Within r2SCAN+rVV10, the (100) surface of Rb3Cu5Se5 (Imm2) is found to have an electron work function of 4.07 eV.
Experiment gives PtNi3 (Pm-3m) a saturation moment per atom of 0.38 μB (Cu3Au type (L1_2), ordered, annealed, ordered; extrapolated to 0 K). Within DFT (r2SCAN), L12 PtNi₃ is found to have a max. atomic moment of 0.91 Bohr magnetons, a μ_0M of 0.70 T, a magnitude of the spin polarization at the Fermi level of 76 % and an energy by which FM order is favored over the best competing order of 83 meV per magnetic atom.
Within hybrid DFT (HSE06), Y₂Gd₂O₄TeF₂ (I4/mmm) is found to have an average volume per atom of 16.2 Å³/atom.
Be₂SrSi₂O₇ (Pmn2₁) was studied in DFT (r2SCAN), where its D_calc equals 3.56 g/cm3, its energy relative to the most stable decomposition products equals -8 meV atom⁻¹ and its cohesive energy per atom equals 6.35 eV/atom.
LiBe3NOF8 (R3) was studied in HSE06+D3, where its calculated E_gap equals 4.81 eV.
Ag5CuO8 (P-1) (gap: HSE06, wavelength: 365, period: 100, width: 30, height: 150) was studied in r2SCAN+U, with independent particles, where its film RI at 365 nm equals 1.95 and its Im(ñ) of the film at 365 nm equals 2.35.
Within DFT (r2SCAN), MnP-type IrSi (Pnma) is found to have a shear modulus G of 96 GPa and a Young's modulus of 252 GPa.
Measurements on IrLaSi3 (I4mm) find a volume of 18.04 Å³/atom (diffraction). IrLaSi₃ (I4mm) was studied in DFT (r2SCAN), where its average volume per atom equals 18.1 Å³/atom.
Within DFT (PBEsol), Zr₃B₂C₂ (R-3m) is found to have a total magnetic moment per atom of 0.00 μB per atom.
Be₂GeSiN₄ (I-4) was studied in r2SCAN+rVV10, where its heat of formation equals -1.14 eV/atom.
Ni9O14 (P-1) was studied in r2SCAN+U, where its incompressibility equals 135 GPa.
α-quartz SiO2 (P3221) was studied in hybrid DFT (HSE06), where its total magnetic moment per atom equals 0.00 μB per atom.